Crystal, Symmetry, Case, observed, Theory, Remark, Electron affinity (EA) [eV]
AgAlCl4, C2/m, "sheet, 1 layer", -, PBE+D3(BJ), -, 3.21
monoclinic ordered W0.5Mo0.5S2, "Cm, monoclinic", "freestanding sheet, 1L nanosheet", -, r2SCAN+rVV10, -, 4.10
trigonal Hf1 S1 Se1, "P3m1, trigonal", "freestanding sheet, 1L nanosheet", -, r2SCAN+rVV10, doubtful, 4.95
Cl1 Hf2 P1 S1 Se1, -, freestanding sheet, -, DFT-PBE, doubtful, 5.03
diamond cubic Si, Fd-3m, "(110) surface, 9.6 Å film, hydrogen-capped", -, revTPSS, -, 3.75
reidite (ZrSiO4), -, "(001) surface, 8.0-Å-thick slab", -, DFT (LDA), -, 3.74
alpha-SnO, -, "freestanding sheet, 4L", "SnO (P4/nmm): electron affinity 3.8 eV (printed film about 4 nm thick, UPS)", r2SCAN+D3(BJ), -, 3.87
monoclinic ordered PtS0.5Se1.5, "Pm, monoclinic", "freestanding sheet, 2L", -, rev-vdW-DF2, doubtful, 5.18
Ta2O5, Cmmm, "(110) surface, 3.7 Å film", Ta2O5 (phase not stated): electron affinity 3.3 eV, optB88-vdW, -, 3.96
monoclinic ordered Hf0.5Zr0.5S2(010) surface, "P2_1/m, monoclinic", 7.5-Å-thick slab, -, DFT-PBE, -, 4.40
CuPt-ordered Ga2PAs, R3m, "(11-20) surface, 11.8 Å film", -, DFT-PBEsol, -, 4.20
chalcopyrite MgSiN2(110) surface, -, 6.5-Å-thick slab, -, DFT-PBEsol, -, 2.92
O2 Te1, -, "(001) slab, ~9 Å thick, outermost Te replaced by Si", -, HSE06@PBE, -, 2.69
trigonal ordered CdS0.5Se0.5(11-20) surface, "P3m1, trigonal", 6.3-Å-thick slab, -, DFT-PBE, -, 3.99
rock salt ScN(110) surface, "Fm-3m, cubic", 9.5-Å-thick slab, -, DFT-PBEsol, -, 3.04
MoS2, -, "neutral S vacancy in a sheet, under +1.2% of biaxial strain in its plane, 36-atom cell", -, revTPSS, -, 4.76
In2PSb, P3m1, "(11-20) surface, 4.3 Å film", -, DFT (LDA), -, 3.93
orthorhombic Al1 In2 N3(100) surface, "Cmc2_1, orthorhombic", 10.3-Å-thick slab, -, HSE06@PBE, -, 4.21
trigonal As2 Ba1 Sr1 Zn1(11-20) surface, "P3m1, trigonal", 8.7-Å-thick slab, -, DFT-PBEsol, -, 2.86
Al1 N1(11-20) surface, -, 7.8-Å-thick slab, "Al1 N1 (wurtzite, P63mc): electron affinity 1.9 eV (298 K)", vdW-DF-C09, -, 3.07
KO3Br, R3m, "(11-20) surface, 17.8 Å film", -, DFT (LDA), -, 2.79
trigonal Ge1 Se1 Sn2 Te2(11-20) surface, "P3m1, trigonal", 8.7-Å-thick slab, -, DFT-HSE06, -, 3.91
cubic BAs(110) surface, -, 10.1-Å-thick slab, -, DFT-PBEsol, -, 4.85
rhombohedral ordered Ga0.5Al0.5Sb(11-20) surface, "R3m, rhombohedral", 4.3-Å-thick slab, -, DFT (LDA), -, 4.01
monoclinic As3 Ga1 In2(010) surface, "Cc, monoclinic", 12.6-Å-thick slab, -, vdW-DF-C09, -, 4.16
tetragonal K1 Na2 S4 Sb1(001) surface, "I-42m, tetragonal", 11.7-Å-thick slab, -, DFT-PBE, -, 3.99
Li2GaAlO4, C2/m, "(010) surface, 5.8 Å film", -, HSE06@PBE, -, 2.83
ε-InSe, P-6m2, "sheet, 3 layers", "InSe (layered, R3m): electron affinity 4.45 eV (few layers)", HSE06@PBE, -, 4.49
monoclinic Br4 Ca1 Cd1, "P2/m, monoclinic", "freestanding sheet, 3L", -, HSE06@PBE, -, 3.85
Janus SnSSe, P3m1, "sheet, 4 layers", -, DFT (LDA), doubtful, 6.55
tetragonal ordered Cd0.2Hg0.8Se(100) surface, "I-4m2, tetragonal", 8.9-Å-thick slab, -, AM05, -, 4.58
rhombohedral ordered Sn0.25Si0.25Ge0.5(11-20) surface, "R3m, rhombohedral", "4.1 Å slab, dangling bonds saturated with H", -, DFT-PBEsol, -, 3.12